Experiment gives bulk Ga2PAs (alloy, F-43m) a band gap of 2.0 eV (300 K). According to DFT-PBE, the (11-20) surface of CuPt-ordered Ga2PAs (R3m) (7.8 Å film) has a theoretical E_gap of 1.1 eV.